Within SCAN+rVV10, AsS (space group No. 225) is found to have a formation energy per atom of 0.15 eV per atom. Experimentally, AsS (P21/c) has a formation enthalpy of -34.5 kJ/mol (at 298 K, by fluorine bomb calorimetry).
Ba6SbP5 (space group P31m) was studied in PET-OMat-S (machine-learned potential), where its B0 equals 32 GPa.
Within WC, Li3CeSb2 (space group No. 164) is found to have a net spin moment of 0.16 μB per atom.
Within MACE-MPA-0 (machine-learned potential), TaVIr6 (space group No. 187) is found to have a formation energy per atom of -0.52 eV per atom.
Hf5ZrAlAs2 (space group No. 38) was studied in r2SCAN+SOC (remark: doubtful: it includes the strain energy of another functional's geometry), where its formation energy per atom equals -0.71 eV per atom.
BaNi2Ge (space group No. 194) was studied in LDA, where its electronic density of states near the Fermi level (within about 0.2 eV) equals 0.817 states/eV per atom.
BaAg2SbSi (space group No. 107) was studied in PET-OMat-S (machine-learned potential), where its C44 equals 33.36 GPa, its isotropic Poisson ratio (VRH) equals 0.281, its vL (polycrystal) equals 3.676 km s⁻¹, its shear sound speed (polycrystalline) equals 2.028 km s⁻¹ and its θD from elastic constants equals 230.4 K.
V4CuNi3 (space group No. 42) (-1.5% (001) biaxial strain) was studied in PET-OMAD-S (machine-learned potential), where its E(ε) − E(0) equals 5.469 meV per atom and its mean in-plane stress σ∥ (positive = tensile) equals -5.087 GPa.
Eu2CuAu3Sn4 (space group No. 21) (at the lattice parameters of Eu2CuAu3Ge4) was studied in r2SCAN, where its net spin moment equals 1.37 μB per atom.
ZrTa2W8 (space group No. 12) was studied in EAM (force field), where its Voigt–Reuss–Hill shear modulus equals 121.0 GPa, its Hill-averaged Young's modulus equals 314.0 GPa, its isotropic Poisson ratio (VRH) equals 0.297, its vL (polycrystal) equals 4.891 km s⁻¹, its shear sound speed (polycrystalline) equals 2.628 km s⁻¹ and its θD from elastic constants equals 342.7 K.
Within MACE-MPA-0 (machine-learned potential), TaMnRu6 (space group P4/mmm) is found to have a lowest zone-center optical phonon frequency (negative if imaginary) of 90.71 cm⁻¹.
Cd3ZnS2Te2 (space group No. 156) was studied in r2SCAN (remark: without LO-TO splitting), where its maximum zone-center phonon frequency (no LO-TO splitting) equals 308 cm⁻¹.
V2Ir3Hg (space group P4/mmm) (on the lattice of V2Ir3Zn) was studied in r2SCAN, where its calculated band gap Eg equals 0.00 eV.
Within LDA, D019 Fe3Ga is found to have a mean atomic volume of 11.1 Å³ per atom. As measured, Fe3Ga (Pm-3m) has a volume of 12.45 Å³/atom (diffraction).
TaNi2 (space group No. 227) was studied in vdW-DF-cx (remark: doubtful: it includes the strain energy of another functional's geometry), where its formation energy per atom equals -0.27 eV per atom.
MgCd2HgS4 (space group No. 121) (+1.6% [100] uniaxial strain) was studied in HSE06, where its calculated band gap Eg equals 2.19 eV.
V6W (space group No. 148) was studied in PET-OMAD-S (machine-learned potential), where its C44 equals 40.28 GPa, its isotropic Poisson ratio (VRH) equals 0.429, its vL (polycrystal) equals 4.992 km s⁻¹, its shear sound speed (polycrystalline) equals 1.758 km s⁻¹ and its θD from elastic constants equals 250.6 K.
Within MACE-MPA-0 (machine-learned potential), BaBi2 (space group C2/m) is found to have a formation energy per atom of -0.60 eV per atom.
GaAl2P3 (space group No. 156) (-0.8% [0001] uniaxial strain) was studied in r2SCAN, where its lowest zone-center optical phonon frequency (negative if imaginary) equals 85.68 cm⁻¹.
Within PBEsol, Mg4Zn4S7Se (space group P3m1) (-1.5% biaxial strain in the (10-10) plane) is found to have a calculated band gap Eg of 1.90 eV.
Within HSE06, Cu2InGaTe4 (space group No. 38) (remark: doubtful: it includes the strain energy of another functional's geometry) is found to have an energy relative to the I-42m ordering of 8.666 meV per atom.
Mo3RuIrPt (space group No. 38) (under 8 GPa) was studied in revTPSS, where its electronic density of states near the Fermi level (within about 0.4 eV) equals 0.766 states/eV per atom.
Within HSE06, La3AsS3 (space group No. 11) (-0.8% [001] uniaxial strain) is found to have a calculated band gap Eg of 0.78 eV.
Within HSE06, Sr2PbB3P3O15 (space group No. 5) (+1% [100] uniaxial strain) is found to have a calculated band gap Eg of 6.70 eV.
Within r2SCAN, Fe2TeSeS2 (space group No. 6) (under 4 GPa) is found to have an electronic density of states near the Fermi level (within about 0.2 eV) of 0.100 states/eV per atom.
PbZrSe3 (space group No. 221) was studied in r2SCAN, where its formation energy per atom equals -0.88 eV per atom.
Within r2SCAN, TiTa7 (space group P4/mmm) (-1% uniaxial strain along [001]) is found to have a mean strain normal to the load axis of 0.384 %.
Within r2SCAN, VS (space group No. 62) is found to have a longest V bond length in the first coordination shell of 2.521 Å.
A15 Ti3Ir (space group No. 223) (+2% [001] uniaxial strain) was studied in LDA, where its electronic density of states near the Fermi level (within about 0.2 eV) equals 1.333 states/eV per atom, its E(ε) − E(0) equals 0.989 meV per atom and its uniaxial stress (+ tensile, − compressive) equals 1.450 GPa.
NaKMg2BiSb (space group Aem2) was studied in HSE06, where its formation energy per atom equals -0.58 eV per atom.
FePd8 (space group No. 139) was studied in PBEsol, where its electronic density of states near the Fermi level (within about 0.2 eV) equals 1.030 states/eV per atom, its spin polarisation in the vicinity of the Fermi level equals -21.54 % and its largest local magnetic moment (spin contribution) equals 3.284 Bohr magnetons.
Al6N3P2As (space group No. 25) was studied in r2SCAN, where its electronic density of states near the Fermi level (within about 0.4 eV) equals 0.135 states/eV per atom.